First-principles data

RbScGeBr3Cl3 (P1)
functional: PET-MAD-S 1.6 (machine-learned potential)
mean atomic volume: 34.0 Å^3/atom

Si2 Ta1 Zr1 (P21/m)
functional: PET-OMat-S (machine-learned potential)
remark: without LO-TO splitting
ω_max(Γ): 413 cm-1

Be2 S1 Se1 (I-42d), pressure: 15 GPa
functional: DD-r²SCANH
computed E_g: 3.88 eV

zinc-blende AlAs (F-43m), +1% biaxial strain in the (111) plane
functional: MACE-MPA-0+D3(BJ) (machine-learned potential)
mean atomic volume: 23.0 Å^3/atom
measured: unstrained AlAs (F-43m): volume 22.67 Å³/atom (diffraction)

AlB2-type calcium disilicide (P6/mmm)
functional: r2SCAN
DOS within ~0.2 eV of E_F: 0.499 states/eV per atom
mean carrier speed at the Fermi energy: 7.094 10⁵ m/s

Ag2 Ta1 (Cmcm)
functional: SOGGA
mean atomic volume: 16.6 Å^3/atom

Ba1 In2 Se2 Te2 (Cccm)
functional: PET-MAD-S 1.6 (machine-learned potential)
θ_D^el: 149.8 K

Na2Ag3F4Br (Cm)
functional: r2SCAN
m_e*: 0.44 m0

Cu1 P2 Y1 (I-4m2)
functional: PET-OMat-S (machine-learned potential)
bulk modulus B: 98 GPa

Mn2 Sc3 Zn1 (P4/mmm)
functional: MACE-MPA-0 (machine-learned potential)
remark: without LO-TO splitting
ω_max(Γ): 191 cm-1

La6As2SbP3 (C2/m)
functional: MACE-MPA-0 (machine-learned potential)
θ_D^el: 290.2 K

delta′-niobium mononitride, uniaxial strain ∥ [0001]: +1.6%
functional: LDA (VWN)
DOS within ~0.2 eV of E_F: 0.211 states/eV per atom
mean carrier speed at the Fermi energy: 4.098 10⁵ m/s